Simulation summary

- HfTi₂InC (P4/mmm, #123): r²SCAN V/N 16.2 Å³/atom
- TiNbCN (P4mm, #99): revTPSS computed band gap 0.00 eV
- In4N2PSb (P3m1), -2% biaxial strain in the (0001) plane: PBEsol mean in-plane stress (negative in compression) -2.276 GPa
- HgSO₄ (Pmn2₁, #31): PET-MAD-S 1.6+D3(BJ) (machine-learned potential) V/N 12.6 Å³/atom; vs experimental value: volume 12.59 Å³/atom (diffraction)
- Rb₂MgCl₂Br₂ (I4/mmm, #139): LDA E_f -2.08 eV atom⁻¹
- Cu3Au-type Pt₃Ti: sX-LDA computed band gap 0.00 eV
- NaIn₂GaI₄ (P2/m, #10): PBEsol lowest Γ-point phonon frequency excluding acoustic modes (imaginary reported as negative) 23.12 cm-1
- Au (Fm-3m), +3% uniaxial strain along [110]: r²SCAN (remark: doubtful) elastic strain energy 3.302 meV per atom
- CaPtAgGe2 (I-4m2): r²SCAN E_f -0.53 eV atom⁻¹
- CuSiSO₂ (Pmc2₁, #26), under an applied pressure of 1 GPa: PBEsol+DMFT largest screened d-shell local moment in the paramagnetic phase 0.052 μ_B, largest equal-time local magnetic moment of any d shell 0.403 μ_B, QP mass enhancement 1.028
- BaScSe₂F (P4/mmm, #123): mTASK mh* (harmonic average over directions) 0.453 m₀
- TaZrSi (Fmmm): HISS electronic DOS in a window of about ±0.2 eV centered on the Fermi energy 0.422 states/eV per atom
- TaNbAs2O10 (Amm2): SevenNet-0 (machine-learned potential) incompressibility 87 GPa
- BeSe (P63/mmc): LDA E − EZB 451.5 meV per atom
- TlGaCl2F4 (C2/m): DD-RSH-CAM computed band gap 4.31 eV
- TiMoSi₄ (F222, #22): HSE06 electronic DOS in a window of about ±0.2 eV centered on the Fermi energy 0.198 states/eV per atom
- PdFeOTe (P4/nmm): r²SCAN (remark: doubtful: it relaxed to a cell whose proportions differ from the given one's by over 8%) electronic DOS in a window of about ±0.2 eV centered on the Fermi energy 0.436 states/eV per atom, near-EF spin polarization -27.84 %, largest local spin magnetic moment μ_spin 3.807 μ_B
- AgAlSiSe4 (I-4), +2% uniaxial strain along [001]: r²SCAN avg. transverse strain εT -0.816 %
- GaAl3N3As (P3m1), -0.8% biaxial strain in the (0001) plane: PET-OMAD-S (machine-learned potential) elastic strain energy 1.092 meV per atom, mean in-plane stress (negative in compression) -1.554 GPa
- Y₂AlSi₃ (Imm2, #44): PBEsol resistivity ρ at 300 K 32.0 uOhm cm
- Sr₂SnO₄ (Pbam, #55): MACE-MPA-0 (machine-learned potential) V/N 15.3 Å³/atom
- Hg₂Cd₂Se₃Te (Pm, #6), +1.5% (100) biaxial strain: PET-OMAD-S+D3(BJ) (machine-learned potential) lowest Γ-point phonon frequency excluding acoustic modes (imaginary reported as negative) 12.10 cm-1
- Ti3Ge (Pm-3n): LDA polycrystalline Poisson's ratio ν (Hill average) 0.319, isotropic aggregate VP 6.158 km s⁻¹, shear sound speed (polycrystalline) 3.175 km s⁻¹, θD from the mean sound velocity 429.4 K
- C₂H₃AgClN (P2₁/m, #11), under an applied pressure of 6 GPa: r2SCAN+D3(BJ) (remark: without LO-TO splitting) highest optical phonon frequency at Γ 3148 cm-1